Calculated properties

We ran PBEsol on Co4ZnIn3 (P4/mmm, no. 123) and found that its average volume per atom is 13.7 Å³ per atom. When Zr3TaGa2 (P-3m1) is calculated with TPSS, the DOS within ~0.2 eV of EF is 0.791 states/eV per atom. We ran r2SCAN on Sr2Ge3S8 (C2/m, no. 12) and found that its electron effective mass m* is 0.68 mₑ. When TiCoCuZn (F-43m, no. 216) is calculated with HSE06 (remark: without LO-TO splitting), the highest Γ-point phonon frequency is 276 cm-1. We ran r2SCAN+D3(BJ) on C2H6S6 (P21/c, no. 14) and found that its mass per unit volume is 1.602 g/cm³, its average distance from each atom to its closest neighbor is 1.416 angstrom, its lattice parameter a is 8.594 angstrom, its cell length b is 3.912 angstrom, its lattice constant c is 14.48 angstrom and its lattice angle β of the conventional cell is 108.7 degrees. When PbSrSc4O8 (P-31m, no. 162) is calculated with HSE06, the theoretical band gap is 4.43 eV. When NbNO2F6 (C2/m) is calculated with SevenNet-l3i5+D3(BJ) (machine-learned potential) (remark: doubtful: it relaxed to a cell whose proportions differ from the given one's by over 8%), the Hill-averaged shear modulus GH is 4.99 GPa, the Young's modulus (Voigt–Reuss–Hill average) is 12.30 GPa and the Poisson's ratio (Hill) is 0.231. We ran PBEsol on PtZn2Al (P63/mmc, no. 194) and found that its theoretical band gap is 0.00 eV. When ScAl6GaN8 (P3m1, no. 156) is calculated with HSE06, the theoretical band gap is 4.00 eV. We ran r2SCAN on FeCo2Rh (Pnma, no. 62) and found that its net magnetic moment μ is 1.87 Bohr magnetons per atom. We ran r2SCAN+rVV10 on V2TeSe6 (C2/m) and found that its net magnetic moment μ is 0.26 Bohr magnetons per atom. We ran PBEsol on NiAu2In3 (P3m1, no. 156) and found that its formation energy is 0.04 eV/atom. We ran PBEsol+DMFT on OsPd8 (I4/mmm, no. 139) and found that its maximum PM-phase persistent d-shell moment is 0.050 Bohr magnetons, its maximum instantaneous local moment of a d shell is 0.749 Bohr magnetons and its quasi-particle mass in units of the bare band mass is 1.072. We ran PET-OMat-S (machine-learned potential) on Zr3Ir4Ge4 (Immm, no. 71) and found that its average volume per atom is 17.0 Å³ per atom. We ran PBEsol on scandium nickel borocarbide (I4/mmm, no. 139) and found that its mass per unit volume is 5.492 g/cm³, its average distance from each atom to its closest neighbor is 1.814 angstrom, its lattice parameter a is 3.348 angstrom, its lattice constant c is 10.57 angstrom and its ⟨dNN⟩ (Sc site, 4-fold coordination) is 2.367 angstrom. In experiments on it, a = 3.37, c = 10.703 Å (powder). We ran AM05 on Mg2ZrPbO6 (R3, no. 146) and found that its theoretical lowest direct bandgap is 2.080 eV.